Relaxed structures from a DFT study of interstitial Ta in Si2CN4 (Aea2)

They can include metastable forms and reference structures, such as a clean host or a free molecule. Learned potentials proposed many of the starting structures, and made any amorphous part.

A periodic cell (C24N96Si48Ta, charge -1), relaxed in r2SCAN with forces of up to 0.13 eV/Å left:
169
Lattice="0 -13.9259 0 0 0 -14.5487 10.9346 -6.963 -7.2743" pbc="T T T"
N 10.768 -19.819 -21.63
N 10.261 -17.14 -21.089
Si 7.658 -18.036 -19.409
Si 10.425 -16.791 -19.421
Si 8.777 -9.733 -19.409
N 10.807 -15.158 -19.159
C 8.232 -6.92 -19.169
N 8.466 -8.102 -19.119
N 7.981 -5.743 -19.139
N 8.893 -17.095 -18.657
N 7.535 -10.677 -18.657
N 10.271 -10.156 -18.651
Si 8.734 -16.728 -16.986
Si 7.701 -11.075 -16.992
Si 4.917 -9.81 -16.952
Si 10.429 -9.762 -16.98
Si 5.998 -4.153 -16.983
C 8.221 -13.903 -16.771
N 8.107 -12.702 -16.771
N 8.335 -15.104 -16.71
N 5.25 -8.169 -16.653
N 10.828 -8.142 -16.744
C 5.451 -6.981 -16.723
N 5.652 -5.789 -16.73
N 2.841 -15.172 -16.308
N 7.51 -17.695 -16.229
N 10.248 -17.076 -16.235
N 6.181 -10.754 -16.23
N 3.421 -10.241 -16.227
N 8.909 -10.107 -16.223
N 4.777 -3.197 -16.228
C 2.686 -13.837 -16.121
Si 7.663 -18.031 -14.551
Si 4.897 -16.764 -14.566
Si 10.4 -16.715 -14.562
Si 0.472 -11.292 -14.558
Si 6.038 -11.128 -14.558
Si 3.22 -9.938 -14.553
Si 2.182 -4.306 -14.568
Si 8.747 -9.743 -14.548
N 4.924 -15.068 -14.274
N 10.745 -15.08 -14.305
Ta 2.394 -14.917 -14.268
C 0.549 -13.924 -14.334
C 5.378 -13.93 -14.332
C 10.926 -13.889 -14.304
N 5.814 -12.814 -14.334
N 2.864 -8.293 -14.269
N 8.386 -8.111 -14.297
C 2.755 -7.098 -14.308
C 8.182 -6.923 -14.304
N 2.667 -5.889 -14.283
N 0.32 -1.323 -14.284
N 7.969 -5.737 -14.249
N 6.152 -17.63 -13.79
N 8.888 -17.08 -13.798
N 2.015 -10.899 -13.807
N 7.529 -10.713 -13.794
N 4.762 -10.255 -13.805
N 10.257 -10.099 -13.792
N 0.667 -3.965 -13.805
N 3.348 -3.225 -13.833
C 2.686 -13.775 -12.471
N 2.826 -15.095 -12.202
Si 8.739 -16.717 -12.116
Si 2.217 -11.216 -12.111
Si 7.688 -11.061 -12.111
Si 4.918 -9.797 -12.149
Si 10.426 -9.753 -12.109
Si 0.536 -4.205 -12.103
Si 5.986 -4.113 -12.118
Si 3.227 -2.789 -12.113
N 5.3 -8.145 -11.994
C 5.454 -6.949 -11.973
N 8.368 -15.081 -11.882
C 8.222 -13.884 -11.891
N 5.608 -5.75 -11.913
N 8.074 -12.687 -11.847
N 10.847 -8.147 -11.824
C 0.031 -7.004 -11.836
N 2.642 -12.782 -11.659
N 0.19 -5.811 -11.715
N 7.498 -17.667 -11.375
N 10.247 -17.096 -11.375
N 0.688 -10.788 -11.37
N 6.168 -10.709 -11.372
N 3.407 -10.126 -11.397
N 8.902 -10.086 -11.364
N 2.047 -3.794 -11.361
N 4.755 -3.152 -11.381
Si 7.659 -18.037 -9.697
Si 10.444 -16.806 -9.684
Si 4.922 -16.697 -9.706
Si 0.539 -11.104 -9.693
Si 6.016 -11.064 -9.694
Si 3.268 -9.771 -9.724
Si 8.771 -9.741 -9.678
Si 2.211 -4.131 -9.68
N 5.271 -15.067 -9.477
C 5.472 -13.878 -9.477
N 2.922 -8.132 -9.463
C 2.76 -6.939 -9.456
N 7.967 -5.753 -9.48
N 10.857 -15.182 -9.404
C 0.022 -13.906 -9.443
N 5.693 -12.696 -9.411
N 8.463 -8.11 -9.371
C 8.227 -6.928 -9.445
N 2.607 -5.744 -9.386
N 0.133 -12.709 -9.336
N 8.898 -17.099 -8.954
N 4.783 -10.11 -8.952
N 6.147 -17.649 -8.949
N 2.046 -10.704 -8.945
N 7.53 -10.693 -8.946
N 10.275 -10.168 -8.945
N 0.693 -3.776 -8.937
N 3.417 -3.14 -8.943
Si 8.762 -16.728 -7.277
Si 2.211 -11.057 -7.273
Si 7.707 -11.057 -7.272
Si 10.488 -9.792 -7.267
Si 4.946 -9.736 -7.278
Si 0.539 -4.113 -7.257
Si 5.989 -4.08 -7.27
Si 3.262 -2.769 -7.267
C 5.462 -6.905 -7.054
N 2.883 -15.073 -7.012
N 8.424 -15.076 -7.046
C 2.73 -13.877 -7.038
C 8.255 -13.882 -7.049
N 2.578 -12.683 -7.005
N 8.093 -12.684 -6.997
N 5.312 -8.101 -7.037
N 0.169 -5.735 -6.968
N 5.61 -5.709 -7.015
N 7.5 -17.644 -6.525
N 0.695 -10.691 -6.531
N 6.185 -10.685 -6.531
N 3.436 -10.098 -6.519
N 8.931 -10.068 -6.54
N 2.054 -3.748 -6.513
N 4.772 -3.119 -6.504
Si 0.539 -11.085 -4.861
Si 6.023 -11.052 -4.858
Si 4.924 -16.682 -4.822
Si 3.261 -9.766 -4.832
Si 2.221 -4.106 -4.835
N 0.124 -12.711 -4.669
C 0.027 -13.909 -4.629
C 5.489 -13.873 -4.602
N 5.691 -12.686 -4.612
N 2.901 -8.124 -4.585
C 2.771 -6.926 -4.612
N 2.653 -5.723 -4.583
N 5.317 -15.066 -4.545
N 6.141 -17.679 -4.1
N 2.042 -10.734 -4.103
N 4.79 -10.112 -4.095
N 0.686 -3.805 -4.106
N 3.397 -3.09 -4.075
N 2.624 -12.894 -2.44
Si 2.218 -11.271 -2.443
Si 0.527 -4.195 -2.436
Si 3.23 -2.779 -2.378
C 0.017 -7.019 -2.195
N 0.109 -5.814 -2.202
N 0.688 -10.859 -1.69
N 2.058 -3.895 -1.691

A periodic cell (C24N96Si48Ta, charge -3), relaxed in r2SCAN with forces of up to 0.12 eV/Å left:
169
Lattice="0 -13.9259 0 0 0 -14.5487 10.9346 -6.963 -7.2743" pbc="T T T"
N 10.757 -8.104 -21.603
N 10.275 -17.059 -21.042
Si 7.712 -17.958 -19.366
Si 10.415 -16.682 -19.357
Si 8.717 -9.718 -19.383
C 8.271 -6.861 -19.169
N 10.871 -15.076 -19.104
N 8.385 -8.064 -19.146
N 8.173 -5.657 -19.144
N 7.499 -10.684 -18.668
N 8.879 -16.938 -18.586
N 10.236 -10.092 -18.633
N 8.147 -12.922 -17.155
Si 7.676 -11.294 -17.037
Si 6.017 -4.208 -16.997
Si 8.693 -16.635 -16.855
Si 4.986 -9.824 -16.939
Si 10.36 -9.819 -16.932
N 5.712 -5.861 -16.887
C 5.612 -7.054 -16.786
C 10.898 -6.984 -16.704
N 5.541 -8.249 -16.642
N 10.678 -8.17 -16.636
N 3.123 -15.005 -16.512
N 3.061 -12.657 -16.351
N 6.161 -10.882 -16.259
N 7.546 -17.816 -16.247
N 10.264 -17.104 -16.221
N 8.172 -15.144 -16.16
C 7.876 -13.808 -16.244
N 8.868 -10.28 -16.221
N 3.418 -9.977 -16.246
N 4.769 -3.353 -16.234
C 3.605 -13.848 -16.035
C 4.696 -13.916 -15.007
Si 7.659 -18.185 -14.569
Si 4.905 -16.79 -14.599
Si 5.94 -11.319 -14.59
Si 3.313 -9.751 -14.554
Si 2.169 -4.133 -14.581
Si 10.425 -16.839 -14.533
Si 0.561 -11.077 -14.545
Si 8.658 -9.953 -14.545
N 5.103 -15.133 -14.4
Ta 6.991 -14.433 -14.428
N 5.496 -12.927 -14.394
N 2.421 -5.796 -14.399
C 0.009 -13.877 -14.298
N 8.306 -8.303 -14.289
C 8.088 -7.118 -14.335
C 2.725 -6.959 -14.308
N 7.855 -5.931 -14.326
N 10.792 -15.206 -14.226
N 0.164 -12.687 -14.189
N 3.023 -8.12 -14.154
N 6.173 -17.701 -13.794
N 8.96 -17.352 -13.804
N 7.46 -10.924 -13.791
N 2.055 -10.679 -13.79
N 10.21 -10.255 -13.806
N 4.803 -10.206 -13.813
N 0.67 -3.724 -13.798
N 3.428 -3.299 -13.776
N 8.126 -15.114 -12.666
C 7.821 -13.797 -12.584
Si 8.721 -16.667 -12.226
Si 4.972 -9.812 -12.153
Si 7.665 -11.287 -12.098
Si 2.213 -11.082 -12.134
Si 10.363 -9.822 -12.148
Si 0.521 -4.083 -12.123
Si 6.024 -4.122 -12.118
Si 3.279 -2.82 -12.147
N 10.709 -8.17 -11.959
N 2.921 -15.105 -11.932
C 2.76 -13.909 -11.946
N 2.576 -12.718 -11.88
N 5.354 -8.162 -11.908
C 5.529 -6.967 -11.898
C 10.874 -6.976 -11.906
C 0.042 -6.911 -11.871
N 0.192 -5.718 -11.869
N 5.709 -5.771 -11.825
N 8.101 -12.88 -11.695
N 7.523 -17.609 -11.361
N 10.258 -17.036 -11.396
N 6.151 -10.78 -11.352
N 0.689 -10.738 -11.367
N 8.857 -10.186 -11.394
N 3.44 -10.13 -11.372
N 2.031 -3.724 -11.359
N 4.777 -3.191 -11.36
Si 7.714 -18.007 -9.704
Si 4.949 -16.729 -9.695
Si 10.484 -16.744 -9.706
Si 0.531 -11.114 -9.697
Si 5.986 -11.087 -9.68
Si 3.258 -9.774 -9.702
Si 8.715 -9.775 -9.738
Si 2.207 -4.119 -9.7
N 5.295 -15.091 -9.455
N 8.36 -8.123 -9.516
C 2.727 -6.95 -9.49
C 8.217 -6.925 -9.522
N 2.606 -5.751 -9.485
N 8.069 -5.727 -9.475
N 10.851 -15.111 -9.409
C 5.451 -13.895 -9.436
N 0.183 -12.758 -9.44
N 2.854 -8.149 -9.438
N 5.586 -12.7 -9.338
N 10.22 -10.123 -8.96
N 6.195 -17.657 -8.932
N 8.948 -17.074 -8.939
N 2.052 -10.755 -8.94
N 7.493 -10.692 -8.937
N 4.769 -10.098 -8.938
N 0.697 -3.79 -8.936
N 3.439 -3.177 -8.934
Si 8.786 -16.678 -7.271
Si 2.234 -11.11 -7.256
Si 7.663 -11.035 -7.264
Si 4.913 -9.731 -7.26
Si 10.391 -9.731 -7.292
Si 0.54 -4.207 -7.264
Si 3.267 -2.832 -7.254
Si 6.043 -4.081 -7.25
N 0.255 -5.863 -7.058
N 2.882 -15.13 -7.012
N 8.429 -15.041 -7.045
C 2.77 -13.93 -7.044
C 8.232 -13.851 -7.049
N 2.659 -12.731 -7.028
N 8.037 -12.663 -7.003
N 5.258 -8.09 -7.019
C 0.041 -7.052 -7.031
C 5.489 -6.907 -7.032
N 5.725 -5.725 -6.993
N 7.548 -17.609 -6.504
N 0.728 -10.806 -6.494
N 6.15 -10.67 -6.525
N 3.417 -10.117 -6.495
N 8.878 -10.061 -6.521
N 2.05 -3.798 -6.506
N 4.787 -3.161 -6.506
Si 5.99 -11.054 -4.851
Si 4.936 -16.698 -4.82
Si 0.548 -11.127 -4.797
Si 3.237 -9.798 -4.79
Si 2.224 -4.108 -4.806
N 5.595 -12.684 -4.666
N 5.388 -15.086 -4.605
C 5.488 -13.883 -4.641
N 2.812 -8.158 -4.567
C 2.717 -6.952 -4.579
N 0.077 -12.741 -4.545
N 2.625 -5.745 -4.543
N 6.168 -17.684 -4.107
N 4.78 -10.099 -4.089
N 0.679 -3.773 -4.105
N 3.413 -3.089 -4.079
N 2.081 -10.845 -4.044
Si 0.537 -4.107 -2.424
Si 3.299 -2.65 -2.36
Si 2.368 -11.28 -2.318
C 0.052 -6.947 -2.179
N 0.202 -5.75 -2.151
N 0.739 -10.805 -1.683
N 2.026 -3.686 -1.682

A periodic cell (C24N96Si48Ta, charge -2, atomic moments summing to 0.6 μB), relaxed in r2SCAN with forces of up to 0.13 eV/Å left:
169
Lattice="0 -13.9259 0 0 0 -14.5487 10.9346 -6.963 -7.2743" pbc="T T T"
N 10.739 -8.103 -21.607
N 10.222 -17.079 -21.092
Si 7.703 -18.04 -19.402
Si 10.442 -16.599 -19.422
Si 8.751 -9.771 -19.393
N 10.739 -14.976 -19.262
C 8.24 -6.944 -19.157
N 8.412 -8.137 -19.109
N 8.073 -5.75 -19.145
N 8.909 -17.055 -18.662
N 7.52 -10.727 -18.645
N 10.263 -10.155 -18.64
Si 8.736 -16.748 -16.978
Si 7.672 -11.113 -16.969
Si 4.938 -9.79 -16.984
Si 10.428 -9.799 -16.963
Si 5.997 -4.147 -16.978
N 5.358 -8.16 -16.816
C 5.458 -6.962 -16.783
N 8.337 -15.136 -16.651
C 8.188 -13.942 -16.733
N 8.017 -12.748 -16.739
N 10.791 -8.165 -16.702
N 5.579 -5.762 -16.717
N 7.516 -17.737 -16.231
N 10.243 -17.123 -16.222
N 6.165 -10.736 -16.219
N 3.439 -10.154 -16.229
N 8.915 -10.178 -16.217
N 4.79 -3.153 -16.235
Si 4.943 -16.707 -14.559
Si 3.276 -9.604 -14.57
N 2.942 -7.97 -14.641
Si 7.626 -18.113 -14.549
Si 10.373 -16.775 -14.544
Si 0.554 -11.039 -14.529
Si 5.964 -11.05 -14.529
Si 8.746 -9.823 -14.54
Si 2.216 -4.157 -14.505
N 5.376 -15.086 -14.324
C 10.926 -13.962 -14.316
C 0.029 -13.878 -14.32
C 5.463 -13.881 -14.33
N 0.258 -12.695 -14.253
N 5.553 -12.68 -14.279
N 8.414 -8.189 -14.297
C 8.174 -7.008 -14.309
N 7.955 -5.823 -14.279
N 10.684 -15.141 -14.242
N 2.568 -5.706 -13.979
N 6.118 -17.72 -13.807
N 8.861 -17.169 -13.798
N 7.514 -10.775 -13.799
N 2.052 -10.602 -13.803
N 10.263 -10.2 -13.798
N 4.79 -10.04 -13.794
C 2.861 -6.992 -13.816
N 0.687 -3.731 -13.785
N 3.409 -3.063 -13.82
Si 8.651 -16.834 -12.124
Si 7.639 -11.144 -12.12
Si 2.238 -10.958 -12.131
Si 10.412 -9.843 -12.121
Si 4.979 -9.596 -12.109
Si 0.552 -4.157 -12.118
Si 5.848 -4.211 -12.131
Si 3.286 -2.673 -12.141
C 0.68 -7.079 -11.979
C 8.105 -14.004 -11.888
C 2.719 -13.805 -11.904
N 7.958 -12.804 -11.879
N 2.641 -12.607 -11.904
N 10.767 -8.206 -11.867
N 5.515 -8.009 -11.879
C 10.933 -7.012 -11.906
N 4.955 -5.648 -11.89
N 8.243 -15.206 -11.844
N 2.781 -15.017 -11.844
C 4.753 -6.967 -11.827
Ta 2.751 -6.06 -11.836
N 0.533 -5.782 -11.744
N 7.437 -17.854 -11.403
N 10.19 -17.173 -11.387
N 4.811 -16.921 -11.393
N 0.698 -10.679 -11.389
N 6.15 -10.701 -11.38
N 8.908 -10.23 -11.371
N 3.438 -10 -11.368
N 2.138 -3.763 -11.408
C 2.706 -7.076 -9.917
Si 7.615 -18.128 -9.712
Si 10.367 -16.785 -9.718
Si 4.939 -16.677 -9.695
Si 0.547 -11.087 -9.731
Si 5.975 -11.05 -9.71
Si 8.747 -9.819 -9.708
Si 3.239 -9.66 -9.675
Si 2.262 -4.173 -9.685
N 2.725 -5.771 -9.62
N 10.692 -15.143 -9.504
C 10.908 -13.959 -9.48
C 0.011 -13.931 -9.498
N 0.165 -12.735 -9.515
N 8.42 -8.182 -9.476
C 8.169 -7.005 -9.465
C 5.458 -13.878 -9.417
N 5.599 -12.684 -9.449
N 7.939 -5.824 -9.377
N 5.317 -15.074 -9.313
N 2.854 -8.107 -9.166
N 6.125 -17.697 -8.953
N 8.856 -17.165 -8.975
N 2.058 -10.761 -8.967
N 0.727 -3.798 -8.957
N 7.508 -10.745 -8.949
N 10.261 -10.165 -8.944
N 4.776 -10.092 -8.94
N 3.423 -3.123 -8.946
Si 8.716 -16.749 -7.304
Si 2.193 -11.1 -7.296
Si 7.674 -11.1 -7.274
Si 4.926 -9.764 -7.268
Si 10.408 -9.75 -7.274
Si 0.558 -4.182 -7.288
Si 5.984 -4.145 -7.276
Si 3.263 -2.81 -7.265
N 8.292 -15.118 -7.132
C 8.191 -13.919 -7.082
C 2.712 -13.928 -7.015
N 2.546 -12.736 -7.011
N 8.073 -12.719 -6.994
C 5.459 -6.964 -7.003
N 0.21 -5.813 -7.04
N 5.602 -5.767 -7.014
N 2.871 -15.123 -6.949
N 5.34 -8.162 -6.907
N 7.502 -17.705 -6.531
N 0.678 -10.759 -6.525
N 6.154 -10.753 -6.532
N 3.419 -10.167 -6.517
N 8.887 -10.116 -6.525
N 2.059 -3.803 -6.52
N 4.779 -3.167 -6.518
Si 0.512 -11.138 -4.855
Si 6.013 -11.109 -4.859
Si 4.941 -16.754 -4.841
Si 3.255 -9.815 -4.847
Si 2.218 -4.172 -4.846
N 5.292 -15.125 -4.562
C 5.486 -13.936 -4.61
N 0.167 -12.781 -4.615
N 5.678 -12.747 -4.597
N 2.893 -8.186 -4.579
C 2.745 -6.992 -4.616
N 2.597 -5.796 -4.595
N 6.172 -17.712 -4.106
N 2.022 -10.767 -4.097
N 4.772 -10.183 -4.106
N 0.708 -3.821 -4.084
N 3.428 -3.198 -4.092
Si 2.204 -11.099 -2.409
Si 0.549 -4.184 -2.4
Si 3.259 -2.839 -2.414
N 2.852 -15.14 -2.171
C 2.705 -13.941 -2.199
N 2.55 -12.746 -2.176
N 0.159 -5.805 -2.149
N 0.679 -10.743 -1.679
N 2.066 -3.83 -1.657

A periodic cell (C24N96Si48Ta, atomic moments summing to 0.6 μB), relaxed in r2SCAN with forces of up to 0.15 eV/Å left:
169
Lattice="0 -13.9259 0 0 0 -14.5487 10.9346 -6.963 -7.2743" pbc="T T T"
N 10.803 -19.841 -21.674
N 10.258 -17.157 -21.088
Si 7.657 -18.037 -19.412
Si 10.427 -16.805 -19.418
Si 8.781 -9.73 -19.406
N 10.825 -15.179 -19.161
C 8.234 -6.92 -19.163
N 8.472 -8.102 -19.102
N 7.981 -5.743 -19.146
N 8.893 -17.099 -18.658
N 7.54 -10.684 -18.663
N 10.277 -10.158 -18.654
Si 8.737 -16.731 -16.987
Si 7.704 -11.079 -16.996
Si 4.923 -9.802 -16.958
Si 10.434 -9.773 -16.98
Si 6.006 -4.157 -16.987
C 8.217 -13.908 -16.769
N 8.092 -12.709 -16.766
N 8.334 -15.109 -16.708
N 10.843 -8.156 -16.738
C 5.436 -6.976 -16.719
N 5.636 -5.785 -16.727
N 5.228 -8.163 -16.646
N 2.817 -15.195 -16.347
N 7.511 -17.699 -16.23
N 10.25 -17.081 -16.237
N 6.183 -10.748 -16.234
N 3.426 -10.254 -16.223
N 8.91 -10.112 -16.227
N 4.777 -3.196 -16.226
Si 7.666 -18.037 -14.552
Si 4.899 -16.77 -14.561
Si 10.403 -16.72 -14.564
Si 0.47 -11.293 -14.557
Si 6.046 -11.116 -14.563
Si 8.751 -9.746 -14.554
Si 2.179 -4.323 -14.563
Si 3.223 -9.944 -14.542
C 0.595 -13.935 -14.359
N 5.804 -12.817 -14.352
N 4.853 -15.051 -14.297
N 10.747 -15.088 -14.3
C 5.362 -13.925 -14.346
C 10.925 -13.897 -14.297
N 2.841 -8.306 -14.27
N 8.381 -8.116 -14.303
C 2.755 -7.109 -14.307
C 8.173 -6.929 -14.306
N 2.688 -5.897 -14.283
N 0.393 -1.34 -14.299
Ta 2.45 -14.91 -14.227
N 7.953 -5.744 -14.247
N 6.154 -17.619 -13.789
N 8.891 -17.086 -13.801
N 2.024 -10.932 -13.809
N 7.533 -10.718 -13.798
N 4.766 -10.259 -13.805
N 10.259 -10.103 -13.796
N 0.668 -3.978 -13.803
N 3.338 -3.217 -13.833
C 2.651 -13.825 -12.4
N 2.795 -15.138 -12.174
Si 8.736 -16.72 -12.121
Si 2.213 -11.23 -12.104
Si 7.693 -11.065 -12.112
Si 4.921 -9.804 -12.144
Si 10.424 -9.756 -12.116
Si 0.525 -4.227 -12.1
Si 5.991 -4.123 -12.117
Si 3.224 -2.841 -12.097
N 5.287 -8.151 -11.993
C 5.449 -6.955 -11.977
N 8.363 -15.088 -11.883
C 8.223 -13.889 -11.895
N 8.078 -12.692 -11.856
N 5.607 -5.757 -11.925
N 10.847 -8.148 -11.833
C 0.025 -7.022 -11.837
N 0.164 -5.827 -11.718
N 2.621 -12.805 -11.635
N 7.5 -17.672 -11.376
N 10.246 -17.097 -11.378
N 0.686 -10.81 -11.37
N 6.173 -10.716 -11.373
N 3.409 -10.154 -11.399
N 8.904 -10.087 -11.366
N 2.044 -3.835 -11.357
N 4.755 -3.166 -11.38
Si 7.658 -18.039 -9.696
Si 10.432 -16.795 -9.689
Si 4.921 -16.704 -9.703
Si 0.536 -11.118 -9.689
Si 6.026 -11.073 -9.694
Si 3.27 -9.787 -9.726
Si 8.775 -9.738 -9.68
Si 2.211 -4.156 -9.67
N 5.258 -15.071 -9.488
C 5.476 -13.885 -9.479
N 2.914 -8.151 -9.48
C 2.759 -6.958 -9.452
N 7.977 -5.75 -9.473
N 10.864 -15.181 -9.411
C 0.024 -13.918 -9.435
N 5.711 -12.706 -9.409
N 8.475 -8.107 -9.373
C 8.235 -6.926 -9.443
N 2.614 -5.763 -9.362
N 0.126 -12.721 -9.331
N 8.896 -17.093 -8.955
N 4.787 -10.122 -8.958
N 6.147 -17.653 -8.949
N 2.049 -10.724 -8.949
N 7.538 -10.692 -8.947
N 10.282 -10.161 -8.945
N 0.69 -3.796 -8.94
N 3.414 -3.151 -8.946
Si 8.761 -16.722 -7.276
Si 2.215 -11.068 -7.276
Si 7.716 -11.051 -7.272
Si 10.499 -9.798 -7.268
Si 4.953 -9.737 -7.287
Si 0.537 -4.124 -7.26
Si 5.989 -4.084 -7.271
Si 3.257 -2.775 -7.271
C 5.465 -6.906 -7.056
N 2.874 -15.081 -7.013
N 8.446 -15.068 -7.037
C 2.728 -13.885 -7.034
C 8.276 -13.873 -7.041
N 2.582 -12.69 -6.989
N 8.115 -12.675 -6.99
N 5.311 -8.103 -7.045
N 0.164 -5.742 -6.955
N 5.615 -5.71 -7.009
N 7.5 -17.64 -6.526
N 0.697 -10.701 -6.534
N 6.191 -10.685 -6.534
N 3.44 -10.103 -6.529
N 8.94 -10.051 -6.542
N 2.053 -3.758 -6.517
N 4.77 -3.119 -6.51
Si 0.536 -11.084 -4.867
Si 6.027 -11.054 -4.863
Si 4.928 -16.683 -4.832
Si 3.274 -9.758 -4.849
Si 2.215 -4.118 -4.845
C 0.033 -13.911 -4.627
C 5.484 -13.875 -4.603
N 0.155 -12.713 -4.639
N 5.679 -12.687 -4.61
N 2.901 -8.126 -4.588
C 2.771 -6.928 -4.612
N 2.651 -5.727 -4.574
N 5.296 -15.066 -4.532
N 6.141 -17.675 -4.101
N 2.048 -10.727 -4.113
N 4.793 -10.113 -4.098
N 0.686 -3.805 -4.108
N 3.399 -3.102 -4.082
Si 2.196 -11.189 -2.456
N 2.602 -12.847 -2.416
Si 0.52 -4.197 -2.442
Si 3.238 -2.845 -2.394
C 0.016 -7.017 -2.198
N 0.105 -5.813 -2.198
C 2.667 -13.92 -1.808
N 0.685 -10.85 -1.69
N 2.055 -3.901 -1.685

A periodic cell (C24N96Si48Ta, charge +2, atomic moments summing to 0.7 μB), relaxed in r2SCAN:
169
Lattice="0 -13.9259 0 0 0 -14.5487 10.9346 -6.963 -7.2743" pbc="T T T"
N 10.246 -17.141 -21.073
Si 7.656 -18.023 -19.406
Si 10.416 -16.789 -19.385
Si 8.779 -9.725 -19.389
N 10.847 -15.178 -19.153
C 8.237 -6.909 -19.161
N 8.015 -5.726 -19.153
N 8.476 -8.091 -19.12
N 7.544 -10.683 -18.66
N 10.288 -10.135 -18.652
N 8.885 -17.08 -18.649
Si 8.735 -16.716 -16.974
Si 7.71 -11.073 -16.992
Si 4.942 -9.777 -16.973
Si 10.444 -9.771 -16.968
Si 6.009 -4.144 -16.986
N 8.32 -15.1 -16.691
C 8.207 -13.899 -16.75
N 8.076 -12.701 -16.741
N 10.865 -8.161 -16.72
C 5.425 -6.953 -16.715
N 5.602 -5.759 -16.713
N 5.232 -8.143 -16.649
N 7.511 -17.696 -16.228
N 10.252 -17.07 -16.236
N 6.183 -10.733 -16.236
N 3.438 -10.231 -16.22
N 8.915 -10.105 -16.228
N 4.78 -3.161 -16.224
Si 7.675 -18.044 -14.554
Si 4.928 -16.75 -14.56
Si 10.407 -16.713 -14.561
Si 0.521 -11.099 -14.565
Si 6.062 -11.081 -14.567
Si 8.76 -9.741 -14.553
Si 2.192 -4.304 -14.554
Si 3.262 -9.893 -14.54
C 5.313 -13.893 -14.359
N 0.098 -12.8 -14.391
N 5.757 -12.794 -14.364
C 0.1 -0.063 -14.383
N 10.758 -15.09 -14.281
N 4.765 -15.017 -14.317
C 10.925 -13.898 -14.278
N 2.854 -8.264 -14.278
N 8.371 -8.119 -14.288
C 2.784 -7.066 -14.284
C 8.164 -6.933 -14.297
N 0.316 -1.303 -14.336
Ta 2.505 -15.014 -14.155
N 2.724 -5.854 -14.231
N 7.939 -5.748 -14.241
N 6.161 -17.606 -13.784
N 8.892 -17.09 -13.804
N 2.046 -10.888 -13.809
N 7.546 -10.727 -13.798
N 4.779 -10.238 -13.799
N 10.266 -10.094 -13.794
N 0.696 -3.922 -13.784
N 3.347 -3.16 -13.821
C 2.586 -13.893 -12.387
Si 8.732 -16.723 -12.129
N 2.752 -15.201 -12.136
Si 2.206 -11.223 -12.091
Si 7.705 -11.076 -12.112
Si 4.933 -9.811 -12.127
Si 10.428 -9.749 -12.119
Si 0.522 -4.223 -12.079
Si 6.009 -4.139 -12.114
Si 3.241 -2.902 -12.051
N 5.27 -8.158 -11.955
C 5.447 -6.965 -11.964
N 8.349 -15.098 -11.868
C 8.227 -13.898 -11.89
N 8.097 -12.699 -11.86
C 0.009 -7.018 -11.855
N 5.613 -5.768 -11.939
N 10.851 -8.142 -11.815
N 0.108 -5.817 -11.774
N 2.537 -12.838 -11.686
N 7.513 -17.692 -11.371
N 10.247 -17.095 -11.382
N 0.679 -10.818 -11.375
N 6.18 -10.734 -11.376
N 3.42 -10.197 -11.394
N 8.909 -10.085 -11.368
N 4.773 -3.183 -11.369
N 2.054 -3.886 -11.344
Si 7.664 -18.047 -9.692
Si 10.404 -16.76 -9.71
Si 4.931 -16.721 -9.686
Si 0.523 -11.123 -9.682
Si 6.03 -11.091 -9.695
Si 3.27 -9.809 -9.719
Si 8.769 -9.743 -9.688
Si 2.213 -4.193 -9.644
N 5.274 -15.09 -9.479
C 5.491 -13.904 -9.472
N 2.904 -8.178 -9.501
N 10.858 -15.166 -9.409
C 0.019 -13.921 -9.426
N 5.722 -12.723 -9.411
C 2.753 -6.987 -9.442
C 8.264 -6.93 -9.428
N 8.035 -5.748 -9.437
N 0.096 -12.72 -9.339
N 8.521 -8.108 -9.342
N 2.608 -5.792 -9.325
N 2.046 -10.75 -8.956
N 4.79 -10.142 -8.963
N 6.154 -17.68 -8.943
N 8.894 -17.085 -8.948
N 7.538 -10.688 -8.945
N 10.285 -10.168 -8.948
N 0.691 -3.809 -8.936
N 3.417 -3.166 -8.949
Si 8.736 -16.699 -7.275
Si 2.215 -11.083 -7.28
Si 7.702 -11.048 -7.272
Si 10.463 -9.874 -7.279
Si 4.95 -9.744 -7.296
Si 0.534 -4.133 -7.254
Si 5.989 -4.103 -7.262
Si 3.257 -2.78 -7.275
N 5.316 -8.114 -7.055
N 2.876 -15.089 -7.013
N 8.441 -15.055 -7.023
C 2.731 -13.893 -7.027
C 8.279 -13.859 -7.033
N 2.586 -12.698 -6.968
N 8.136 -12.66 -6.985
C 5.471 -6.918 -7.048
N 5.631 -5.724 -6.981
N 0.152 -5.742 -6.933
N 7.506 -17.643 -6.526
N 0.695 -10.713 -6.541
N 6.187 -10.69 -6.531
N 3.438 -10.108 -6.537
N 8.936 -10.045 -6.534
N 2.055 -3.762 -6.52
N 4.774 -3.123 -6.514
Si 0.531 -11.083 -4.879
Si 6.029 -11.053 -4.861
Si 3.284 -9.74 -4.869
Si 2.214 -4.126 -4.855
Si 4.933 -16.681 -4.843
C 0.042 -13.906 -4.605
C 5.476 -13.871 -4.595
N 0.186 -12.71 -4.589
N 5.67 -12.683 -4.593
N 2.904 -8.121 -4.585
C 2.773 -6.923 -4.603
N 5.27 -15.06 -4.516
N 2.648 -5.724 -4.548
N 6.141 -17.67 -4.099
N 2.052 -10.715 -4.128
N 4.794 -10.107 -4.103
N 0.694 -3.792 -4.103
N 3.4 -3.104 -4.09
Si 2.198 -11.089 -2.478
Si 0.532 -4.195 -2.449
Si 3.251 -2.873 -2.416
N 2.552 -12.797 -2.335
C 2.681 -13.97 -2.188
C 0.034 -7.005 -2.182
N 0.157 -5.806 -2.157
N 2.765 -15.175 -1.864
N 0.689 -10.806 -1.696
N 2.057 -3.868 -1.664
